{"formula": "CaMg₂N₂", "sg": "No. 164", "xc": "r²SCAN", "computed minimum direct band gap [eV]": 2.77, "experiment": "band gap 3.2 eV (trigonal P-3m1, powder, 300 K, diffuse reflectance)"}